Computed values

Q: What does DFT (r2SCAN) give for the (11-23) surface of Mo2Fe3Si (space group P63/mmc)?
A: The surface energy σ is 2.95 J/m2.

Q: What does DFT (r2SCAN) give for tetragonal intermetallic Ta3Nb5 (space group P4/mmm, tetragonal)?
A: The elongation of the equilibrium morphology is 1, the flatness of the equilibrium crystal shape is 1, the weighted surface energy γ̄ (Wulff shape) is 2.405 J/m2, the formation energy E_f of 5 nm NPs is 0.344 eV per atom and the Wadell sphericity of the Wulff polyhedron is 0.95.

Q: What does PBE0 give for cubic beryllium titanium tin fluoride BeTi8Sn7F48 (space group Fm-3m, cubic)?
A: The mean atomic volume is 18.4 Å³ per atom.

Q: What does DFT (r2SCAN) give for tetragonal intermetallic Zr2MoPd (space group P4/mmm, tetragonal)?
A: The density is 8.62 g/cm³, the energy above the convex hull of competing phases is -6 meV atom⁻¹, the cohesion energy is 5.69 eV per atom and the DOS at the Fermi level is 0.61 per eV per atom.

Q: What does DFT (r2SCAN) give for orthorhombic LaSbS (space group Pnma, orthorhombic)?
A: The compression modulus is 71 GPa.

Q: What does r2SCAN+rVV10 give for triclinic NiB12S11O54 (space group P1, triclinic) (remark: the magnetic order is undecided)?
A: The total magnetic moment per atom is 0.03 μ_B/atom.

Task: estimate the DFT (r2SCAN) result for trigonal rubidium hexafluorohafnate (space group P-3m1, trigonal).
Answer: single-particle level of the hole polaron measured from the VBM 5.01 eV and self-trapping energy for holes 1.93 eV

Task: estimate the DFT (r2SCAN) result for tetragonal tantalum nickel phosphide Ta5Ni4P4 (space group I4/m, tetragonal).
Answer: elongation of the equilibrium morphology 1.03, flatness of the equilibrium crystal shape 1, Wulff area fraction of the main facet family 24 %, weighted surface energy γ̄ (Wulff shape) 2.21 J/m2, formation energy E_f of 5 nm NPs -0.615 eV per atom and Wadell sphericity of the Wulff polyhedron 0.96

Task: estimate the derived from HSE06, and from the study of self-trapping (r2SCAN, with the carrier's self-interaction removed), with any spin-orbit correction result for CaAl4O7 (space group C2/c).
Answer: calculated energy gap, corrected for any spin-orbit coupling, minus the depth of the self-trapped hole (STH) state measured from the VBM 3.31 eV

Q: What does derived from HSE06, and from the study of doping limits (r2SCAN, against HSE06's band edges) give for tetragonal titanium tin oxide TiSn2O6 (space group P4_2/mnm, tetragonal)?
A: The energy difference between the n-type and p-type doping limits is 3.05 eV.

Task: estimate the DFT (r2SCAN) result for B31 manganese phosphide.
Answer: maximum local moment m_max 2.25 μB, volume magnetization μ_0M 0.00 T, abs(P(E_F)) 0.00 % and min(E_non-FM) − E_FM -26.2 meV per magnetic atom
In experiments on MnP (Pnma), the ordered moment is 1.3 μB (for Mn) and the saturation moment per atom is 0.645 μB (MnP type, in a saturating field, ferromagnetic state; metamagnetic below 50 K).

Task: estimate the DD-RSH-CAM with spin-orbit coupling result for orthorhombic Sr2SiSe4 (space group Ama2, orthorhombic).
Answer: offset of the lowest direct gap above the band gap calculated with DD-RSH-CAM 0.00 eV

Q: What does DFT (r2SCAN) give for Ag2Au5 (space group C2/c)?
A: The compression modulus is 137 GPa.

Task: estimate the hybrid DFT (HSE06) result for Ag2ZrTe3 (space group C2/m).
Answer: calculated minimum direct energy gap 1.10 eV and calculated E_g^SOC 0.79 eV

Task: estimate the DFT (r2SCAN) result for monoclinic Cd31MnO16Te16 (space group C2, monoclinic) (remark: the magnetic order is undecided).
Answer: total magnetic moment per atom 0.08 μ_B/atom

Q: What does DFT-PBEsol give for D019 WIr3 (space group P63/mmc)?
A: The shear modulus is 214 GPa and the modulus of elasticity is 543 GPa.

Task: estimate the DFT (r2SCAN) result for orthorhombic Y4Ge5Si2 (space group C222_1, orthorhombic).
Answer: E_surf for the lowest-energy termination of the most easily formed face 0.74 J/m2 and WF of the most easily formed facet in its most stable termination 3.94 eV

Task: estimate the r2SCAN+rVV10 result for a neutral indium vacancy defect (Vac_In) in orthorhombic tetraindium tritelluride (space group Pnnm, orthorhombic) (In-rich).
Answer: energy of formation 0.43 eV

Q: What does DFT (r2SCAN) give for triclinic iron scandium iridium oxide FeSc17Ir6O36 (space group P1, triclinic)?
A: The formation energy per atom is -2.94 eV per atom.

Q: What does hybrid DFT (HSE06) give for orthorhombic calcium thulium selenide CaTm2Se4 (space group Pnma, orthorhombic)?
A: The mean atomic volume is 26.1 Å³ per atom.

Q: What does r2SCAN+rVV10 give for tetragonal Cd5Te4S (space group I-4, tetragonal) (elements: metals)?
A: The minimum swap energy ΔE_swap over pairs of unlike atoms is 3.66 eV.

Task: estimate the the study of a defect (r2SCAN, against HSE06's band edges) result for a platinum dopant on an indium site (Pt_In) in orthorhombic silver indium sulfide.
Answer: E_form (mid-gap Fermi level, growth conditions favoring the defect) 2.18 eV

Q: What does DFT (r2SCAN) give for the rhombohedral intermetallic Nb7Rh (01-12) surface (space group R-3m, rhombohedral)?
A: The N2 adsorption energy ΔE_ads in the molecular state from r2SCAN is -3.17 eV.

Task: estimate the RPA, on RPBE's structures result for the rhombohedral intermetallic Cs4Au7Sn2 (0001) surface (space group R-3m, rhombohedral) (sites: 1) (remark: relaxed again to a volume 11% larger than its try's).
Answer: RPA adsorption energy of H -0.18 eV

Q: What does r2SCAN+rVV10 give for rhombohedral intermetallic RbIn (space group R-3m, rhombohedral)?
A: The mean atomic volume is 52.2 Å³ per atom.

Task: estimate the DFT (LDA) result for the (10-1) surface of Zr5N6 (space group C2/m).
Answer: E_vac − E_F 3.08 eV

Task: estimate the DFT (r2SCAN) result for the rhombohedral intermetallic Fe4CoIn2 (0001) surface (space group R-3m, rhombohedral).
Answer: surface energy σ 1.14 J/m2

Q: What does DFT (r2SCAN) give for interstitial P in EuNiIn5 (space group P4/mmm)?
A: The relaxation volume of one P interstitial is 22.6 Å^3 and the M_tot(host cell + one P atom) − M_tot(host cell) is 0.00 μB.

Q: What does G0W0@r2SCAN give for orthorhombic titanium tin oxide TiSn3O8 (space group Immm, orthorhombic)?
A: The calculated G₀W₀ quasiparticle band gap is 3.92 eV.

Q: What does the study of doping limits (r2SCAN+rVV10, against HSE06's band edges) give for orthorhombic strontium azide (space group Fddd, orthorhombic)?
A: The E_CBM − E_pin for n-type doping is -0.12 eV and the p-type doping limit above the VBM is 2.65 eV.

Task: estimate the hybrid DFT (HSE06) result for Mg3WO6 (space group P21/c).
Answer: calculated minimum direct energy gap 4.68 eV

Task: estimate the r2SCAN+rVV10 result for the rhombohedral InSb3Se6 (11-20) surface (space group R3m, rhombohedral).
Answer: surface energy σ 0.48 J/m2